* Ag3Pt4Zn in I4/mmm, tetragonal: r2SCAN+D3(BJ)-ATM mean atomic volume 15.6 Å³/atom
* L10 CoPt in P4/mmm, tetragonal, [001] axis strained uniaxially by +1%: r2SCAN mean atomic volume 13.4 Å³/atom; vs experiment: unstrained CoPt (P4/mmm): volume = 13.34 Å³/atom (diffraction)
* Ag4SnBi in P4/mmm: r2SCAN+SOC mean atomic volume 21.0 Å³/atom
* CuAuZnGeS4 in I-4, tetragonal: PET-MAD-S 1.6 (machine-learned potential) mean atomic volume 19.8 Å³/atom
* BaBi2S4 in Cmcm: r2SCAN mean atomic volume 27.6 Å³/atom
* Ga4P2AsSb in Pmm2, orthorhombic: PET-MAD-S 1.6+D3(BJ) (machine-learned potential) mean atomic volume 22.5 Å³/atom
* CaZn2O3 in Immm, orthorhombic: r2SCAN mean atomic volume 11.6 Å³/atom
* SiGe in I212121: LDA mean atomic volume 20.8 Å³/atom
* ScAl7N8 in P3m1: PBEsol mean atomic volume 10.9 Å³/atom
* D03 Fe3Ga: rMS-RPBEl mean atomic volume 11.9 Å³/atom; vs experiment: Fe3Ga (Pm-3m): volume = 12.67 Å³/atom (diffraction)
* GeSi2 in P-3m1, trigonal, under an applied pressure of 0.5 GPa: PBEsol mean atomic volume 20.7 Å³/atom
* RhNiIn2 in Fm-3m, cubic: PBEsol mean atomic volume 15.7 Å³/atom
* As2SSe2 in R-3m, rhombohedral: rVV10 mean atomic volume 23.1 Å³/atom
* Mg2SiGeP3Bi in P1, triclinic: r2SCAN+SOC mean atomic volume 23.9 Å³/atom
* Heusler NbRu2Al, [001] axis strained uniaxially by -0.8%: rMS-RPBEl mean atomic volume 14.5 Å³/atom; vs experiment: unstrained NbRu2Al (Fm-3m): volume = 14.43 Å³/atom (diffraction)
* Si5C in Cm, monoclinic: r2SCAN mean atomic volume 16.8 Å³/atom
* CsAgPo in P4/nmm, tetragonal, (001)-plane biaxial strain: +1%: PBEsol+D3(BJ)-ATM+SOC mean atomic volume 34.3 Å³/atom
* SiN2 in Pa-3, +1% uniaxial strain along [111]: GFN1-xTB (tight binding) mean atomic volume 7.8 Å³/atom
* YScN2 in C2/m, monoclinic: r2SCAN+SOC mean atomic volume 13.1 Å³/atom
* ScBrCl2 in P1, triclinic: HSE06+D3 mean atomic volume 28.8 Å³/atom
* CdPt5Sb in P4/mmm, tetragonal: r2SCAN mean atomic volume 17.4 Å³/atom
* BaPd2P4 in I4/mmm, tetragonal: PBEsol mean atomic volume 19.4 Å³/atom
* LiCu2VSe2S2 in P2, monoclinic: PBEsol mean atomic volume 21.8 Å³/atom
* Pd2Au2Zn in I4/mmm, tetragonal: PET-OMat-S (machine-learned potential) mean atomic volume 16.0 Å³/atom
* V3TaN in Pm-3m: r2SCAN mean atomic volume 12.6 Å³/atom
* Ti6Ga2C in P4/mmm, -1% uniaxial strain along [001]: LDA mean atomic volume 14.2 Å³/atom
* AgAl in Pmmn, orthorhombic: EAM (force field) (remark: doubtful: it relaxed to a cell whose proportions differ from the given one's by over 8%) mean atomic volume 16.7 Å³/atom; vs experiment: AgAl (R-3m): volume = 17.18 Å³/atom (diffraction)
* Li6Cl2IBr3 in P1: PBEsol mean atomic volume 24.0 Å³/atom
* Cu2SnCl6 in R-3: PET-OMat-S+D3(BJ) (machine-learned potential) mean atomic volume 22.7 Å³/atom
* PtNiAl2 in I-4m2, tetragonal: SevenNet-l3i5 (machine-learned potential) mean atomic volume 13.4 Å³/atom
* La2SbSe in P4/mmm, tetragonal: optPBE-vdW mean atomic volume 32.3 Å³/atom
* Pb3MgSe2Te2 in R3m: r2SCAN mean atomic volume 29.9 Å³/atom